We ran r2SCAN on cubic intermetallic V6RhGa (#200) (-0.75% (110) biaxial strain) and found that its density of states within about 0.2 eV of the Fermi level is 0.966 states/eV per atom, its energy relative to the unstrained cell is 1.728 meV/atom and its mean in-plane stress, positive in tension is -2.685 GPa.

When tetragonal uranium copper silicide UCu2Si2 (#129) (+2% (100) biaxial strain) is calculated with PBEsol, the density of states within about 0.2 eV of the Fermi level is 1.576 states/eV per atom, the spin polarisation near the Fermi level is 79.56 %, the largest spin moment on one atom is 1.933 μB, the energy relative to the unstrained cell is 7.507 meV/atom and the mean in-plane stress, positive in tension is 3.769 GPa. Experiment gives unstrained UCu2Si2 (I4/mmm) an ordered moment of 2 μB (for U, neutron powder diffraction).

When tetragonal manganese silver indium telluride MnAgIn2Te4 (#121) (-1.5% (001) biaxial strain) is calculated with HSE06, the density of states within about 0.2 eV of the Fermi level is 0.305 states/eV per atom, the spin polarisation near the Fermi level is -67.11 % and the largest spin moment on one atom is 4.376 μB.

When tetragonal intermetallic Y2Pb (#129) (lattice parameters set to Y2Sb values) is calculated with SCAN, the density of states within about 0.2 eV of the Fermi level is 0.533 states/eV per atom.

We ran HSE06 on tetragonal Sr2Zn4GeSi3 (#115) (+2% (001) biaxial strain) and found that its density of states within about 0.2 eV of the Fermi level is 0.187 states/eV per atom.

We ran AM05 on cubic Laves phase uranium dialuminide and found that its density of states within about 0.2 eV of the Fermi level is 1.791 states/eV per atom, its spin polarisation near the Fermi level is 30.24 % and its largest spin moment on one atom is 1.867 μB.

We ran r2SCAN+D3(BJ) on rhombohedral hafnium vanadium sulfide Hf2VS6 (#148) and found that its density of states within about 0.2 eV of the Fermi level is 0.489 states/eV per atom, its spin polarisation near the Fermi level is 96.63 % and its largest spin moment on one atom is 1.231 μB.

We ran mBEEF on Hf3GeO (Cmcm) and found that its density of states within about 0.2 eV of the Fermi level is 0.281 states/eV per atom.

We ran SOGGA on trigonal intermetallic Mn2FeCoNi2 (#156) ([11-20]–[1-100] shear strain: +4.5%) and found that its density of states within about 0.2 eV of the Fermi level is 1.156 states/eV per atom, its spin polarisation near the Fermi level is -50.93 % and its largest spin moment on one atom is 3.275 μB.

When Ba2MgRhO6 (Fm-3m) is calculated with v2-sregTM (remark: not the ground state), the density of states within about 0.2 eV of the Fermi level is 0.314 states/eV per atom, the spin polarisation near the Fermi level is -17.14 % and the largest spin moment on one atom is 1.319 μB.

When Cu2Al3 (P-3m1) (+1.6% biaxial strain in the (10-10) plane, other dimensions held) is calculated with r2SCAN, the density of states within about 0.2 eV of the Fermi level is 0.237 states/eV per atom, the energy relative to the unstrained cell is 6.157 meV/atom and the mean in-plane stress, positive in tension is 4.205 GPa.

When rhombohedral potassium copper sulfide KCu3S2 (#166) is calculated with LDA, the density of states within about 0.2 eV of the Fermi level is 0.166 states/eV per atom.

We ran LDA on orthorhombic ruthenium cobalt nickel silicide Ru2CoNiSi4 (#65) (remark: doubtful: the average over energy may be far from the value at the Fermi level itself, and can even change the other way) and found that its density of states within about 0.2 eV of the Fermi level is 0.623 states/eV per atom.

When Sc3Zn2In (P4/mmm) is calculated with LDA, the density of states within about 0.2 eV of the Fermi level is 0.841 states/eV per atom.

We ran HSE06+D3(BJ) on W2TaS2Se2Te2 (P3m1) and found that its density of states within about 0.2 eV of the Fermi level is 0.378 states/eV per atom.

We ran r2SCAN on hexagonal intermetallic Y3Ni2MnAl3 (#189) (-2.25% biaxial strain in (0001), no Poisson relaxation) and found that its density of states within about 0.2 eV of the Fermi level is 0.608 states/eV per atom, its spin polarisation near the Fermi level is 18.67 % and its largest spin moment on one atom is 3.076 μB.